First-principles data

[HSE06] TaW5 [#65], -1.2% [001] uniaxial strain: DOS within ~0.2 eV of EF = 0.260 states/eV per atom, E(ε) − E(0) = 2.634 meV per atom, uniaxial stress σ (positive in tension) = -4.645 GPa
[HISS] In6PAs4Sb [#156]: electron effective mass = 0.05 m_0
[PBEsol] CdHg5Te6 [P3m1], +1.6% uniaxial strain along [0001], other dimensions held: E(ε) − E(0) = 1.866 meV per atom, uniaxial stress σ (positive in tension) = 1.082 GPa
[HSEsol] Rh3Pd3Zn3InGa2 [#35]: volume = 13.9 Å³/atom
[PBEsol] SnSi6C7 [I-4m2] (remark: doubtful): average electronic part of the relative permittivity = 7.454, mean phonon thermal conductivity κph at a temperature of 300 K = 160.2 W/mK, κph(300 K) perpendicular to the c axis = 209.0 W/mK, orientation-averaged phonon thermal conductivity at room temperature for isotopically pure material = 194.2 W/mK, long-wavelength index of refraction (isotropic average) = 2.730
[r²SCAN] NbTiMo4 [#156] (remark: doubtful: the average over energy may be far from the value at the Fermi level itself, and can even change the other way): DOS within ~0.2 eV of EF = 0.766 states/eV per atom
[PBEsol] PtIn2 [#225], (111)-plane biaxial strain: +2.4%: volume = 22.0 Å³/atom; vs measured: unstrained PtIn2 (Fm-3m): volume 21.48 Å³/atom (diffraction)
[PBEsol] Nb2WCN2 [#38], +3% shear, axes [010] and [001] (remark: without LO-TO splitting): highest Γ-point phonon frequency = 638 1/cm
[MS2] CsGeSbBr6 [#149], with the lattice vectors of CsSnSbBr6: theoretical direct band gap = 2.732 eV
[r²SCAN] VMo4 [#166]: DOS within ~0.2 eV of EF = 0.502 states/eV per atom, free-carrier plasma energy averaged over all directions = 7.153 eV, Drude ħω_p (ab-plane component) = 7.158 eV, ħω_p,c = 7.145 eV, direction-averaged ρλ = 7.814 10⁻¹⁶ Ω m², basal-plane ρλ = 7.920 10⁻¹⁶ Ω m²
[HSE06] Ca3PtO4 [#139]: D_calc = 5.779 g/cm^3, mean nearest-neighbor separation = 2.169 angstrom, lattice parameter a = 5.872 angstrom, length of lattice vector c = 6.321 angstrom, d_avg (Ca site to first-shell neighbours) = 2.520 angstrom
[r²SCAN] MgAgInSn [#156]: phonon-induced electrical resistivity parallel to the basal plane at room temperature = 20.27 μΩ·cm, c-axis resistivity due to electron-phonon scattering at room temperature = 23.25 μΩ·cm, dimensionless electron–phonon coupling λel-ph = 0.567, conduction-electron mean free path at room temperature = 8.805 nm
[HSE06] CuInSn [#166]: DOS within ~0.2 eV of EF = 0.312 states/eV per atom
[PET-OMAD-S (machine-learned potential)] TiCuSiP [#129]: volume = 13.3 Å³/atom
[HSE06] ordered Sn0.2Si0.8 [#12]: theoretical band-gap energy = 0.71 eV
[HSE06] B5N3PAs [#44], (100)-plane biaxial strain: +4.5%: theoretical direct band gap = 1.008 eV
[rVV10] ordered Ta0.75Nb0.25Se2 [#160]: volume = 22.9 Å³/atom
[HSE06] CdGaSbSe [#160]: theoretical direct band gap = 1.005 eV
[r²SCAN] ordered ZnGe0.5Si0.5N2 [#82] (remark: doubtful): harmonic average of the effective mass of holes over crystal directions = 1.289 m_0
[MACE-MPA-0+D3(BJ) (machine-learned potential)] BiAsSe3 [#160], pressure: 1 GPa: lowest q = 0 optical phonon frequency ν_opt (minus sign if imaginary) = 57.25 1/cm
[HSE06+D3(BJ)] vanadous chloride [#12], +1.5% shear, axes [010] and [001]: magnetic moment per atom = 0.00 μB/atom
[PBEsol] CdZnSnSe4 [#82], +2% (001) biaxial strain, out-of-plane dimension fixed: lowest q = 0 optical phonon frequency ν_opt (minus sign if imaginary) = 57.17 1/cm
[r2SCAN+rVV10] MoOBr2I2 [#12], (001)-plane biaxial strain: +0.75% (remark: without LO-TO splitting): highest Γ-point phonon frequency = 423 1/cm
[PBEsol] ordered Nb0.5Ta1.5Ru [#38]: theoretical band-gap energy = 0.00 eV
[GFN1-xTB (tight binding)] PdAg8 [I4/mmm]: volume = 18.6 Å³/atom
[GW (G0W0@HSE06)] Ge2Si [#156], -2.25% (0001) biaxial strain, out-of-plane dimension fixed: theoretical band-gap energy = 0.94 eV
[r²SCAN] YInTe2 [Amm2] (remark: without LO-TO splitting): highest Γ-point phonon frequency = 169 1/cm
[r²SCAN] AlRuAs [#129]: product of resistivity and electron mean free path along the c direction = 24.78 10⁻¹⁶ Ω m²
[SevenNet-0 (machine-learned potential)] ScTaN2O [#46] (remark: doubtful): lowest q = 0 optical phonon frequency ν_opt (minus sign if imaginary) = -94.36 1/cm
[r2SCAN+D3(BJ)] vanadium(IV) oxide [#186]: formation energy = -2.42 eV atom⁻¹; vs measured: V2O4 (P21/c): formation enthalpy -342 kcal/mol (298 K)
[BLYP] wurtzite ZnO [P63mc], +1.5% shear strain between [1-100] and [11-20]: E(ε) − E(0) = 0.452 meV per atom, τ_shear = 0.717 GPa
[PBEsol] Pb3Zr2SnO9 [#156]: volume = 14.3 Å³/atom